* hawleyite (cadmium monosulfide), (110) facet, 8.4 Å thick film: PW91 electron affinity 4.4 eV [expt.: CdS (P63mc): electron affinity 4.5 eV (n-type)]
* rhombohedral ordered LiCl0.75Br0.25(11-20) surface (R-3m, no. 166), 3.7 Å thick film: PBEsol electron affinity 1.4 eV
* BeCl2 (P-3m1), sheet, 2 layers: optB88-vdW electron affinity 1.9 eV
* ordered Ga0.5Al0.5N, (11-20)-oriented film, ~8 Å thick: r2SCAN electron affinity 3.5 eV
* monoclinic InScS3(010) surface (Cm, no. 8), 7.6 Å thick film: LDA electron affinity 5.2 eV
* rhombohedral dirhodium trisulfide (Rh2S3) (R-3c, no. 167), (0001) facet, 7.9 Å thick film: PBEsol electron affinity 5.0 eV
* rutile hafnium(IV) oxide(001) surface, 8.0 Å thick film: PBE electron affinity 1.8 eV [expt.: HfO2 (phase not stated): electron affinity 2.7 eV]
* Si4H, atomically thin sheet, outermost H replaced by Cl: PBEsol electron affinity 5.0 eV
* monoclinic GeSiN2O(100) surface (P21, no. 4), 14.4 Å thick film: HSEsol electron affinity 3.3 eV
* ordered Cd0.5Zn0.5S, (11-20)-oriented film, ≈8-Å-thick layer with the outermost S substituted by Te, indices in the ordered crystal's lattice basis: SCAN electron affinity 3.5 eV
* GeSiO4 (Cmmm), (010) surface, 12.3 Å film: HSE06@PBE electron affinity 4.8 eV
* Hf3ZrSe8 (P2/m), sheet, 1 layer: HSE06 electron affinity 4.8 eV
* 1T-stannic selenide (P-3m1, no. 164), atomically thin sheet, 2-layer slab: HSE06@PBE electron affinity 5.1 eV [expt.: SnSe2 (P-3m1): electron affinity 5.18 eV (n-type)]
* trigonal ordered In0.25Ga0.25Al0.5P(11-20) surface (P3m1, no. 156), 9.8 Å thick film: HSE06@PBE electron affinity 3.7 eV
* orthorhombic germanium(II) selenide, atomically thin sheet, 2-layer slab: rev-vdW-DF2 electron affinity 3.7 eV [expt.: GeSe (Pnma): electron affinity 4.27 eV (ionisation energy less the band gap)]
* β-gallium sesquioxide(100) surface, 11.9 Å thick film: PBE+D3 electron affinity 4.8 eV [expt.: electron affinity 4 eV (single crystal, (100) face, photoemission spectroscopy)]